Sc4Ni3PtSb4 (P-43m, No. 215); r²SCAN50; calculated bandgap energy 1.25 eV
SrYPtGa (Amm2); PET-OMAD-S (machine-learned potential); formation energy -0.72 eV/atom
Ti3Ni3InGa2 (Amm2, No. 38); MACE-MPA-0 (machine-learned potential); VRH shear modulus G 45.83 GPa; Young's modulus (Voigt–Reuss–Hill average) 123.2 GPa; maximum zone-centre phonon frequency ω_max of the modelled cell 242.8 cm^-1; excess enthalpy over a mechanical mixture of P-62m TiNiGa and P-62m TiNiIn 2.096 meV atom⁻¹; Voigt-Reuss-Hill Poisson ratio ν_VRH 0.344; longitudinal wave speed c_L in a polycrystal 5.177 km/s
Al7P4As2Sb (R3m, No. 160); HSE06; electron band mass 0.33 mₑ
MnCN2 (P-6m2); PBEsol; crystallographic density D_x 3.596 g cm⁻³; mean nearest-neighbor separation 1.476 Å; a-axis length 3.263 Å; cell length c 9.508 Å; mean distance d_avg of the 6 nearest atoms from the Mn site 2.202 Å
K2PdSe2 (Immm, No. 71); r²SCAN; calculated bandgap energy 1.02 eV
Sr2IrAgC (P4/mmm); PBEsol (remark: without LO-TO splitting); highest optical phonon frequency at Γ 761 cm^-1
SrMgSi3 (I-4m2), on the lattice of SrMgAl3; HSE06; DOS near E_F (about ±0.2 eV) 0.235 states/eV per atom
BaMgSbF (P4/nmm, No. 129); MS-PBEl; average volume per atom 26.8 Å3/atom
ZrNb3O6 (R-3, No. 148); r²SCAN+D3(BJ)-ATM (remark: doubtful: it includes the strain energy of another functional's geometry); formation energy -2.88 eV/atom
Fe2As2O7 (C2/m, No. 12); PET-OMat-S (machine-learned potential) (remark: doubtful: it relaxed to a cell whose proportions differ from the given one's by over 8%; without LO-TO splitting); highest optical phonon frequency at Γ 932 cm^-1
TiNbRu4Rh2Al4 (C2/m, No. 12); r²SCAN; average volume per atom 13.9 Å3/atom
In3GaTeSe2S (Pm, No. 6); HSE06; calculated bandgap energy 1.59 eV
In6P3AsSb2 (P3m1, No. 156); PET-OMAD-S (machine-learned potential) (remark: without LO-TO splitting); highest optical phonon frequency at Γ 311 cm^-1
Sb2Se3 (Fdd2, No. 43); TPSS; average volume per atom 31.8 Å3/atom; vs observed: Sb2Se3 (Pnma): volume 26.92 Å³/atom (diffraction)
Ba2SrMgO (P4/mmm); LDA; formation energy -1.21 eV/atom
W2N (P63/mmc), +4.5% biaxial strain in the (10-10) plane; r²SCAN; softest optical mode frequency at q = 0 (negative if unstable) 45.66 cm^-1
Ag2GeSiS4 (Fmm2, No. 42); r²SCAN; formation energy -0.40 eV/atom
NaIn2GaI4 (P2/m, No. 10); SCAN (remark: doubtful: it includes the strain energy of another functional's geometry); formation energy -0.80 eV/atom
TiCo4Au (F-43m, No. 216); r²SCAN+rVV10 (remark: doubtful); net spin moment 0.99 μB per atom
ZnH2CdO2Cl2 (P3m1, No. 156); PBEsol (remark: without LO-TO splitting); highest optical phonon frequency at Γ 3576 cm^-1
CoNiCuAl2 (P3m1, No. 156); HSE06; formation energy -0.13 eV/atom
HfTiCN (Pmn21, No. 31); BEEF-vdW; formation energy -0.96 eV/atom
Li2BeSi (F-43m); WC; electron band mass 0.42 mₑ